Simulation summary

formula & space group & system & observed & theory & result \\
\hline
kesterite AZTS & - & germanium-on-tin substitution, 1-in-4 replacement & - & r2SCAN & cell length a 5.796 Å; c lattice constant 10.74 Å; average distance from the dopant site to its 4 nearest neighbors 2.243 Å; ΔV/V (per-atom volumes) -1.676 % \\
CaGa3Al & I4mm & - & - & r2SCAN & cell length a 4.343 Å; c lattice constant 10.70 Å \\
kotulskite (palladium monotelluride) & - & - & a = 4.152, c = 5.67 Å (NiAs type), density 9.18 g/cm³ (kotulskite, nickeline type) & r2SCAN & cell length a 4.183 Å; c lattice constant 5.734 Å; mass density 8.944 g/cc; mean distance to the closest neighbouring atom 2.809 Å; minimum nearest-neighbour distance 2.809 Å \\
Ca2Zn3Al & Cm & - & - & r2SCAN & cell length a 10.52 Å; b lattice parameter 4.492 Å; c lattice constant 7.334 Å; lattice parameter β (conventional cell) 132.9 deg \\
IrCo5Al2 & Amm2 & - & - & r2SCAN & cell length a 4.214 Å; b lattice parameter 4.994 Å; c lattice constant 9.068 Å \\
LaYAgZn & F-43m & nickel-on-silver substitution, 1-in-8 replacement & - & r2SCAN & cell length a 7.371 Å; average distance from the dopant site to its 8 nearest neighbors 3.069 Å; ΔV/V (per-atom volumes) -1.476 % \\
TiCoNiGa & F-43m & hafnium-on-titanium substitution, 1-in-8 replacement & - & r2SCAN & cell length a 5.872 Å; average distance from the dopant site to its 8 nearest neighbors 2.594 Å; ΔV/V (per-atom volumes) 1.398 % \\
Sr4Zn3Si & Pmm2 & - & - & r2SCAN & cell length a 4.420 Å; b lattice parameter 4.672 Å; c lattice constant 11.86 Å \\
Y2OS2 & P21/c & phosphorus-on-sulfur substitution (5-fold site), 1-in-16 replacement & - & r2SCAN & cell length a 8.333 Å; b lattice parameter 6.918 Å; c lattice constant 6.822 Å; average distance from the dopant site to its 5 nearest neighbors 2.860 Å; ΔV/V (per-atom volumes) 0.466 % \\
Ir3Rh & Pm-3m & - & - & r2SCAN & cell length a 3.832 Å; mass density 20.05 g/cc; mean distance to the closest neighbouring atom 2.710 Å; minimum nearest-neighbour distance 2.710 Å \\
La2AuGe & P4/mmm & - & - & PBEsol & cell length a 3.634 Å; c lattice constant 7.671 Å \\
Ni3Ga7 & Im-3m & - & a = 8.428 Å (single crystal, single-crystal X-ray diffraction) & r2SCAN & cell length a 8.359 Å \\
La3YGa4 & P4/mmm & - & - & r2SCAN & cell length a 3.710 Å; c lattice constant 14.97 Å \\
ordered Si0.5Ge0.5 & P1 & bismuth-on-silicon substitution (site 6 of 7), 1-in-14 replacement & - & r2SCAN & cell length a 3.972 Å; b lattice parameter 6.849 Å; c lattice constant 11.87 Å; average distance from the dopant site to its 4 nearest neighbors 2.690 Å; ΔV/V (per-atom volumes) 2.799 % \\
ScRhSi3 & Cmmm & platinum-on-rhodium substitution, x_Pt = 25% & - & r2SCAN & cell length a 3.954 Å; b lattice parameter 21.44 Å; c lattice constant 3.917 Å; average distance from the dopant site to its 5 nearest neighbors 2.367 Å; ΔV/V (per-atom volumes) 0.550 % \\
Mo3Ir & Pm-3n & bismuth-on-molybdenum substitution, 1-in-24 replacement & - & r2SCAN & cell length a 4.995 Å; average distance from the dopant site to its 14 nearest neighbors 2.953 Å; ΔV/V (per-atom volumes) 1.684 % \\
Ca2WO5 & C2 & silver-on-calcium substitution, 1-in-8 replacement & - & r2SCAN & cell length a 10.67 Å; b lattice parameter 4.200 Å; c lattice constant 6.484 Å; average distance from the dopant site to its 5 nearest neighbors 2.269 Å; ΔV/V (per-atom volumes) -0.227 % \\
Ba2LaTaO6 & R-3 & nitrogen-on-oxygen substitution, 1-in-18 replacement & - & HSE06 & cell length a 6.157 Å; c lattice constant 14.86 Å; mean dopant–nearest-neighbour distance 2.081 Å; ΔV/V (per-atom volumes) 0.626 % \\
wolframite-type scandium orthotantalate & P2/c & - & - & r2SCAN & cell length a 4.807 Å; b lattice parameter 5.690 Å; c lattice constant 5.111 Å; lattice parameter β (conventional cell) 91.42 deg \\
Ga6PAs5 & P-4m2 & - & - & PBEsol & cell length a 3.978 Å; c lattice constant 16.85 Å \\
α-dimagnesium tricarbide & - & bromine-on-magnesium substitution, 1-in-16 replacement & - & r2SCAN & cell length a 5.287 Å; b lattice parameter 6.518 Å; c lattice constant 3.773 Å; average distance from the dopant site to its 5 nearest neighbors 2.581 Å; ΔV/V (per-atom volumes) 3.805 % \\
Sr2Ni & P-1 & - & - & r2SCAN & cell length a 4.169 Å; b lattice parameter 6.954 Å; c lattice constant 8.199 Å; mass density 3.442 g/cc; mean distance to the closest neighbouring atom 2.743 Å; average distance from Sr to its 3 nearest neighbors 3.107 Å \\
In3Ga3AsSb5 & Cm & - & - & r2SCAN & cell length a 14.77 Å; b lattice parameter 4.437 Å; c lattice constant 12.55 Å \\
MnFe2Si & Fm-3m & Pb substituting for Mn, 1 in 8 & - & PBEsol & cell length a 5.579 Å; average distance from the dopant site to its 8 nearest neighbors 2.512 Å; ΔV/V (per-atom volumes) 3.273 % \\